compound, space group, method, energy of formation [eV/atom], measured
LiMgHf3N4, R3m, r2SCAN, -1.44, -
Nb8W7Si3B6, "I4/mcm, No. 140", r2SCAN, -0.59, -
NaY7Ag2Si6As4, "Cm, No. 8", r2SCAN, -0.99, -
CuAu7(SeO3)8, P-1, optB86b-vdW, -0.52, -
ordered Ga0.2Al0.8As, "Cmc2_1, No. 36", r²SCAN+rVV10, -0.57, -
NaCu4S3, "R-3m, No. 166", r2SCAN, -0.49, -
GaAl2Sb3, "Cc, No. 9", r²SCAN+rVV10, -0.22, -
Lu2O2S, P-3m1, r2SCAN, -3.46, -
Sc4Zr3MoN8, "R-3m, No. 166", r2SCAN, -1.90, -
ZrPdAgAu, "Pmn2_1, No. 31", r2SCAN, -0.51, -
MgPdAl6V8O32, "R3, No. 146", r²SCAN+rVV10, -2.58, -
TiFe5Si2, "R-3m, No. 166", r2SCAN, -0.32, -
TiNi7Hg3, P-3, r2SCAN, 0.00, -
Na2YF5, "Cmcm, No. 63", r2SCAN, -3.65, -
TbMg2Ni, "Cmcm, No. 63", r2SCAN, -0.22, -
YHf2ZrN4, "R-3m, No. 166", PBEsol, -1.92, -
ThCo2Sn, "Fm-3m, No. 225", r2SCAN, -0.20, -
LaTiSbO6, "P2/c, No. 13", r2SCAN, -2.86, -
La3GaO6, "Cmc2_1, No. 36", HSE06, -3.19, -
K3CuSnSi3, "Pmn2_1, No. 31", r2SCAN, -0.14, -
MgV2O6 (magnesium metavanadate), "P-3, No. 147", r2SCAN, -2.65, "MgV2O6 (C2/m): formation enthalpy -2200 kJ/mol (298 K, Kubaschewski's thermochemical tables)"
DyAl3C3, "Pbca, No. 61", r²SCAN+rVV10, -0.46, -
Pb3InRu4O14, "C2, No. 5", r2SCAN, -1.27, -
Mn2AlN3, "Cm, No. 8", r²SCAN+rVV10, -0.87, -